DFT results

## AgCu5Sn2 [Pm], +2% biaxial strain in the (100) plane
MACE-MPA-0 (machine-learned potential) results
E(ε) − E(0): 4.712 meV/atom
direction-averaged in-plane stress σip (positive for tension): 2.430 GPa

## Ta3NbC4 [Pmmm]
PBE results
V/N: 11 Å^3/atom

## NbAlO4 [P21/c], at 6 GPa
PBE results
calculated minimum direct band gap: 2.290 eV

## Ga2CdO4 [I-4]
PBEsol results
remark: doubtful
harmonic average of the effective mass of holes over crystal directions: 0.723 m0

## AlInPAs [P3m1], biaxially strained by -2.4% in the (0001) plane
revPBE+D3(BJ) results
V/N: 23 Å^3/atom

## GeSSe [P3m1]
PBE+D3(BJ) results
V/N: 21 Å^3/atom

## B2 CoFe [Pm-3m], -3% biaxial strain in the (001) plane
MACE-MPA-0 (machine-learned potential) results
V/N: 11 Å^3/atom
measured: unstrained CoFe (Pm-3m): volume = 11.66 Å³/atom (diffraction)

## RbCl [Pm-3m], biaxially strained by +2% in the (111) plane
PBE results
lattice parameter a: 4.029 Å
ρ_calc: 3.073 g/cm3
average nearest-neighbour interatomic distance: 3.399 Å
min. Cl–1NN distance: 3.399 Å
distance from chlorine to the furthest atom in its first coordination sphere: 3.519 Å
relative change in the (111) interplanar spacing: -1.873 %
measured: unstrained RbCl (phase not stated): density = 2800 kg/m³, or 2.8 g/cm³ (cubic)

## Al4AsPSb2 [Pm], at 3 GPa
PBE results
lattice parameter a: 5.797 Å
lattice constant b: 4.123 Å
lattice parameter c: 8.279 Å
ρ_calc: 3.837 g/cm3
average nearest-neighbour interatomic distance: 2.455 Å
min. As–1NN distance: 2.443 Å

## ZnMg2O3 [P-3m1], biaxially strained by -2.4% in the (0001) plane
rigid-ion Morse (force field) results
E(ε) − E(0): 12.95 meV/atom
direction-averaged in-plane stress σip (positive for tension): -9.609 GPa

## PtIrTaW [Pmm2], at 8 GPa
SevenNet-0 (machine-learned potential) results
V/N: 15 Å^3/atom

## Ti2PbSrO6 [P4/mmm], ε_biax = +2% in the (001) plane, all other strains zero
r2SCAN+rVV10 results
E(ε) − E(0): 12.56 meV/atom
direction-averaged in-plane stress σip (positive for tension): 8.395 GPa

## As2Se3, isolated sheet, uniaxial ΔL/L0 = +1.2% along the in-plane direction orthogonal to a shortest lattice vector
PBE results
lattice parameter a: 3.769 Å
lattice constant b: 9.824 Å
average nearest-neighbour interatomic distance: 2.520 Å
z_max − z_min of the atomic positions: 5.740 Å
min. Se–1NN distance: 2.431 Å
distance from selenium to the furthest atom in its first coordination sphere: 2.827 Å

## Sb2SSeTe [R3m]
PBE+D3(BJ) results
bulk elastic modulus: 41 GPa

## Na2MoO4 [Fd-3m]
PBEsol results
static relative permittivity: 6
measured: static permittivity = 4.1 (α, ceramic, at 13.394 GHz, sintered at 660 °C)

## CoCuAl [P3m1]
MACE-MPA-0 (machine-learned potential) results
elastic stiffness c44: 58.21 GPa

## AlSc3N4 [C2/m]
PBEsol results
lattice parameter a: 10.24 Å
lattice constant b: 3.093 Å
lattice parameter c: 5.374 Å
ρ_calc: 4.313 g/cm3
average nearest-neighbour interatomic distance: 2.157 Å
conventional unit cell angle β: 99.55 °

## HgTe [P3221], +1.5% biaxial strain in the (0001) plane
PET-MAD-S 1.6 (machine-learned potential) results
V/N: 34 Å^3/atom
measured: unstrained HgTe (F-43m): volume = 33.50 Å³/atom (diffraction)

## BiBa2SbS6 [C2/m], +3% uniaxial strain parallel to [100]
SevenNet-0 (machine-learned potential) results
E(ε) − E(0): 2.930 meV/atom
applied uniaxial stress (σ > 0 for tension): 1.141 GPa

## Nb5CN4 [R-3m], at 9 GPa
r2SCAN results
V/N: 11 Å^3/atom

## YNaGe2O6 [P4/mmm]
PBEsol results
average electron effective mass: 0.22 m0

## 1T-HfSe2
LDA results
calculated bandgap: 0.1 eV
measured: band gap = 1.0 eV (295 K, scanning tunnelling spectroscopy)

## MnO2 [I41/amd]
LDA results
remark: not the ground state; doubtful: it includes the strain energy of another functional's geometry
energy per atom referenced to the Pnma structure: 66.17 meV/atom

## GaAlP2 [P-4m2]
CHGNet 0.3.0 (machine-learned potential) results
elastic stiffness c44: 23.91 GPa
isotropic Poisson ratio (VRH): 0.389
Vickers hardness (empirical model): 2.677 GPa
vL (polycrystal): 5.556 km/s
transverse sound velocity vt of the polycrystalline aggregate: 2.372 km/s
θD from the mean sound velocity: 289.8 K

## Al2PAs [Cm], +1% uniaxial strain parallel to [100]
PBE0 results
calculated minimum direct band gap: 3.091 eV

## M'-TaYO4 [P2/c], biaxially strained by -1.5% in the (100) plane
PBEsol results
harmonic average of the effective mass of holes over crystal directions: 1.775 m0
E(ε) − E(0): 5.196 meV/atom
direction-averaged in-plane stress σip (positive for tension): -4.346 GPa

## Ta3NbSe10 [P4mm]
PBE results
ρ_calc: 4.222 g/cm3
average nearest-neighbour interatomic distance: 2.451 Å
lattice parameter a: 6.850 Å
lattice parameter c: 11.95 Å
avg. NN distance at the Se site (2 neighbors): 2.474 Å

## Ag [Fm-3m], -1.5% uniaxial strain parallel to [110]
PBEsol results
calculated bandgap: 0.0 eV
measured: unstrained Ag (Fm-3m): band gap = 0 eV (a metal, no gap)

## C15 CaAl2 [Fd-3m], at 2 GPa
PBE results
calculated bandgap: 0.0 eV

## Sn5MgO6 [P4mm], ε_biax = +2.4% in the (001) plane, all other strains zero
HSE06@PBE results
calculated minimum direct band gap: 2.221 eV

## Al5W3 [Pmmm], fixed Ta3Al5 cell
LAK results
electronic density of states near the Fermi level (within about 0.2 eV): 0.634 states/eV per atom

## B2 CdAu [Pm-3m]
PET-OMat-S (machine-learned potential) results
V/N: 20 Å^3/atom
measured: volume = 18.30 Å³/atom (diffraction)